At the r²SCAN level, Fe2OSe (space group R-3m) (remark: not the ground state) shows a net spin moment of 1.85 Bohr magnetons per atom.
At the rev-vdW-DF2 level, NiBr3 (space group R-3) shows a net spin moment of 0.25 Bohr magnetons per atom.
According to r²SCAN, Cu2FeMo2O8 (space group P-1) has a net spin moment of 0.00 Bohr magnetons per atom.
At the PBEsol level, Ni3Pd (space group Fm-3m) (at 8 GPa) shows a net spin moment of 0.52 Bohr magnetons per atom. Experimentally, Ni0.75Pd0.25 (alloy, Fm-3m) at ambient pressure has a saturation moment per atom of 0.59 μB.
According to PBEsol, Li6MnO4 (space group P6_3mc) has a net spin moment of 0.45 Bohr magnetons per atom.
According to PBEsol, CaRuO3 (calcium ruthenium trioxide) (space group I4/mcm) has a net spin moment of 0.07 Bohr magnetons per atom.
According to r²SCAN, AgMnSi (space group F-43m) has a net spin moment of 1.38 Bohr magnetons per atom.
According to PBE+U, Tl2Hf2MnF14 (space group C2/m) has a net spin moment of 0.26 Bohr magnetons per atom.
At the LDA level, VHf2Se6 (space group P-3m1) shows a net spin moment of 0.12 Bohr magnetons per atom.
According to RPBE, CoCu5 (space group P4/mmm) has a net spin moment of 0.29 Bohr magnetons per atom.
According to PBEsol, TiVO4 (space group Pmc2_1) (+2% biaxial strain in the (001) plane) has a net spin moment of 0.17 Bohr magnetons per atom.
According to PBE, TiTa2NbCo8 (space group P3m1) has a net spin moment of 0.25 Bohr magnetons per atom.
According to PBE, GdAuIn (space group P-62m) has a net spin moment of 2.38 Bohr magnetons per atom.
At the PBE+U level, CoInMnO4 (space group C2/c) shows a net spin moment of 1.00 Bohr magnetons per atom.
According to r²SCAN, Ca4Fe9O17 (space group C2) has a net spin moment of 0.47 Bohr magnetons per atom.
At the PBE level, Ni3Fe (space group C2/m) (-0.5% biaxial strain in the (001) plane) shows a net spin moment of 1.14 Bohr magnetons per atom. As measured, unstrained Ni3Fe (Cu3Au type, Pm-3m) has a saturation moment per atom of 1.2 μB (ordered, approximate).